DFT results

DFT (LDA) gives RbHg2GaTe4 (I222) (on the lattice of RbHg2InTe4) a calculated minimum direct band gap of 0.798 eV.

LDA (VWN) predicts that Nb2V3Mo (R-3m) (-3% biaxial strain in the (0001) plane) (remark: doubtful: the average over energy may be far from the value at the Fermi level itself, and can even change the other way) has a DOS within ~0.2 eV of E$_{F}$ of 0.751 states/eV per atom.

rev-vdW-DF2 predicts that HRhS$_{2}$ (Pmn2$_{1}$) has a reciprocal of the direction-averaged inverse hole effective mass of 0.880 mₑ.

When CBrN (Pmmn) at ambient pressure is measured, the density is 2.015 g/cm³ (293 K). HSE06+D3 gives CBrN (P4/nmm) (P = 1.5 GPa) an a of 4.688 angstrom, a c-axis lattice parameter of 5.704 angstrom, a density ρ of 2.807 g/cm^3, a mean distance to the closest neighbouring atom of 1.361 angstrom, a min. C–1NN distance of 1.156 angstrom and a distance from carbon to the furthest atom in its first coordination sphere of 1.156 angstrom.

When NiMoO4 (C2/m) at ambient pressure is measured, the ordered moment is 1.62 μB (for Ni, 1.5 K, neutron powder diffraction). PBEsol+U gives wolframite-type NiMoO$_{4}$ (P2/c) (P = 10 GPa) a highest spin magnetic moment among all atomic sites of 1.698 μ_B.

DFT-PBEsol predicts that Fe$_{4}$IrCuGe$_{2}$ (P$\bar{4}$m2) has a cell volume per atom of 12.1 Å^3/atom.

PET-MAD-S 1.6 (machine-learned potential) gives Ga$_{4}$Al$_{3}$P$_{2}$As$_{5}$ (Imm2) a cell volume per atom of 22.1 Å^3/atom.

r²SCAN+D3(BJ) predicts that C$_{2}$H$_{7}$N$_{3}$O$_{2}$ (P$\bar{1}$) (remark: doubtful) has a reciprocal of the direction-averaged inverse hole effective mass of 3.455 mₑ.

GW (G0W0@r²SCAN) predicts that a sheet of Mo$_{2}$S$_{2}$SeTe (isotropic in-plane strain of +2.4%) has an optical absorption of the free-standing film at λ = 589 nm of 5.314 % and an optical absorption of the free-standing film at λ = 193 nm of 15.17 %.

rev-vdW-DF2 predicts that PbAs (P6$_{3}$/mmc) has an enthalpy of formation of 0.09 eV per atom.

MACE-MPA-0 (machine-learned potential) gives CrCd$_{3}$ (Pm$\bar{3}$m) (remark: not the ground state; without LO-TO splitting) a top zone-centre optical mode of 139 cm^-1.

DFT-r2SCAN predicts that HfAlPd6 (P4/mmm) has a cell volume per atom of 15.2 Å^3/atom.